Calculated properties

Crystal  Space group  Case  Theory  Remark  Result  observed
cubic Mg7Zr  Fm-3m  -  GGA-PBE  doubtful  density of states within about 0.2 eV of the Fermi level 0.940 states/eV per atom  -
HfZrH4  Imma  -  r²SCAN  -  mean distance to the nearest neighbour 2.045 Å  -
wurtzite gallium(III) phosphide  P63mc  +1.6% axial strain in the [11-20] direction  PBE0@PBE  -  calculated smallest direct gap 2.643 eV  GaP (P63mc): band gap 2.19 eV (nanostructure, film, 10 K, photoluminescence excitation)
cubic ClCsO4  -  -  PW91  without LO-TO splitting  highest zone-center phonon 996 cm⁻¹  -
LaGdV2O6  P4/mmm  -  GGA-PBE  not the ground state  lattice constant a 3.875 Å; lattice constant c 7.731 Å; density 7.069 g/cm³; mean distance to the nearest neighbour 2.090 Å; shortest distance from O to its first shell of neighbours 1.910 Å; longest distance from O to its first shell of neighbours 1.955 Å  -
wurtzite gallium(III) arsenide  P63mc  -  r²SCAN  -  shear modulus (Hill average) 46.63 GPa; Young's modulus (Hill average) 115.0 GPa; energy relative to the zinc blende structure 12.26 meV/atom; Poisson's ratio (Hill average) 0.233; Vickers hardness (empirical estimate) 7.042 GPa  GaAs (F-43m): Young's modulus 124 GPa; GaAs (phase not stated): shear modulus 46.6 GPa (isotropic average); GaAs (sphalerite, F-43m): Poisson's ratio 0.29; GaAs (zinc blende, F-43m): microindentation hardness 721 kgf/mm², or 7.07 GPa (20 g load, PMT-3 microhardness tester)
tetragonal Co6MnPt  P4/mmm  -0.75% (100) biaxial strain  GGA-PBEsol  -  lattice constant c 7.005 Å; density 11.47 g/cm³; mean distance to the nearest neighbour 2.442 Å; shortest distance from Co to its first shell of neighbours 2.421 Å; longest distance from Co to its first shell of neighbours 2.554 Å; strain normal to the (100) plane 0.495 %  -
MnSe  P63mc  -  RPBE  not the ground state  largest spin moment on one atom 4.367 μB  -
AlIn5NAs5  Pm  -  GGA-PBEsol  -  calculated band gap 0.0 eV  -
rhombohedral AsIn8N7  R3  -  PET-OMat-S (machine-learned potential)  without LO-TO splitting  highest zone-center phonon 516 cm⁻¹  -
cubic Co4N (tetracobalt nitride)  Pm-3m  +0.8% axial strain in the [111] direction  GGA-PBEsol  -  density of states within about 0.2 eV of the Fermi level 1.349 states/eV per atom; spin polarisation near the Fermi level -78.86 %; largest spin moment on one atom 1.900 μB; energy relative to the unstrained cell 0.464 meV/atom; uniaxial stress, positive in tension 1.861 GPa  Co4N (Pm-3m): ordered moment 1.75 μB (film, for Co, 17 K, polarised neutron reflectivity at 0.5 T)
tetragonal AlAs5Ga4  I-4  -  GFN1-xTB (tight binding)  -  bulk modulus 54 GPa  -
trigonal S (sulphur)  P3121  -  RPBE+D3  doubtful: it relaxed to a cell whose proportions differ from the given one's by over 8%  calculated band gap 2.0 eV  S (orthorhombic, Fddd): band gap 2.6 eV
rhombohedral C2N3Nb5  R-3m  -  GGA-PBE  -  formation energy -0.9 eV per atom  -
orthorhombic InS (indium(II) sulfide)  Pnma  -  PET-OMAD-S (machine-learned potential)  -  energy relative to the Pnnm structure 93.78 meV/atom  -
tetragonal Zr2Si (dizirconium silicide)  I4/mcm  +1.5% (001) biaxial strain  revPBE  -  density of states within about 0.2 eV of the Fermi level 0.492 states/eV per atom  -
rhombohedral GeSSnTe  R3m  -  optB88-vdW  -  calculated smallest direct gap 0.484 eV  -
ZrGe2Si3N8  C2  -  GGA-PBEsol  -  static dielectric constant 14  -
4H-SiC  P63mc  -  PBE+D3(BJ)  -  volume 10 Å³ per atom  SiC (R3m): volume 10.36 Å³/atom (diffraction)
orthorhombic GeO4Te  Cmmm  pressurized to 20 GPa  GGA-PBE  -  calculated band gap 0.5 eV  -
trigonal AsIn2N  P3m1  +1% (0001) biaxial strain  PBE+D3  -  volume 22 Å³ per atom  -
Cu2GaAlO4  P-3m1  +0.5% uniaxial strain along [11-20]  GGA-PBEsol  -  electron effective mass 0.54 electron masses  -
cubic PbHfO3  Pm-3m  -  GGA-PBE  -  electron effective mass 0.27 electron masses  -
SnO (stannous oxide)  -  two-dimensional (2D) nanosheet, isotropic in-plane strain of +1%  PET-OMAD-S (machine-learned potential)  doubtful: it relaxed to a cell whose proportions differ from the given one's by over 8%  lowest optical phonon at the zone centre (negative if imaginary) 95.51 cm⁻¹  -